First-principles data

- magnesium aluminum selenide (Mg2Al2Se5) (space group #164): DD-RSH-CAM theoretical band-gap energy 2.57 eV
- HfRuIn5 intermetallic (space group #123): r2SCAN theoretical band-gap energy 0.00 eV
- Ni4Ru3Al intermetallic (space group #47), biaxial ε_∥ = +0.75%, (001) plane: PBEsol theoretical band-gap energy 0.00 eV
- CO2-III: r²SCAN+D3(BJ) theoretical band-gap energy 7.30 eV
- magnesium yttrium oxide (Mg3Y2O6) (space group #160): PBEsol theoretical band-gap energy 2.16 eV
- epsilon-Fe, parallel spin alignment: MGGAC theoretical band-gap energy 0.00 eV [experiment: Fe (Im-3m): band gap 0 eV (a metal, no gap)]
- CrCoPt6 intermetallic (space group #99), biaxial ε_∥ = +1%, (001) plane: HSE06 theoretical band-gap energy 0.00 eV
- ordered Ge0.5Si0.5O2 (space group #113), +1.6% (001) biaxial strain, out-of-plane dimension fixed: SCAN theoretical band-gap energy 3.37 eV
- TiCl3, sheet: HSEsol theoretical band-gap energy 2.53 eV
- C8H6N2S6 (space group #14), under an applied pressure of 1.5 GPa: TASK theoretical band-gap energy 0.60 eV
- MoNi4 intermetallic (space group #87), uniaxial [110] strain of -1.5%: r2SCAN theoretical band-gap energy 0.00 eV [experiment: unstrained MoNi4 (I4/m): band gap 0 eV (metallic, no gap)]
- lead sulfide (PbS) (space group #38): r²SCAN+rVV10 (remark: doubtful: the gap is so narrow that the bands may be crossed or inverted) theoretical band-gap energy 0.11 eV [experiment: PbS (phase not stated): band gap 0.4 eV (298 K, depends on assumed effective masses, p-n junction measurements)]
- sodium sulfide (NaS) (space group #64), +2.25% shear, axes [100] and [010]: HSE06 theoretical band-gap energy 2.92 eV
- HfPdAg intermetallic (space group #107): rMS-RPBEl theoretical band-gap energy 0.00 eV
- Ge2Bi2Te5 (space group #8): HSE06 theoretical band-gap energy 0.40 eV
- MoCo5 intermetallic (space group #65), using the FeCo5 cell parameters: HSE06 theoretical band-gap energy 0.00 eV
- calcium lanthanum bismuth oxide (Ca2LaBiO6) (space group #12): HSE06 theoretical band-gap energy 3.02 eV
- Rh2GeAs (space group #26): r2SCAN theoretical band-gap energy 0.00 eV
- PbN3I (space group #11): r²SCANh theoretical band-gap energy 3.16 eV
- beryllium copper scandium telluride (Be2CuScTe4) (space group #121), using the Be2CuGaTe4 cell parameters: PBEsol theoretical band-gap energy 1.13 eV
- ZnSnP14 (space group Pnma), -3% uniaxial strain along [010]: r²SCAN0 theoretical band-gap energy 2.62 eV [experiment: unstrained ZnSnP14 (Pnma): band gap 1.6 eV]
- RbKLi2Cd2Te4 (space group #21): HSE06 theoretical band-gap energy 2.23 eV
- Sc2In3AlN6 (space group P3m1): LDA theoretical band-gap energy 0.90 eV
- CsBrF2 (space group R-3m): PBEsol theoretical band-gap energy 3.08 eV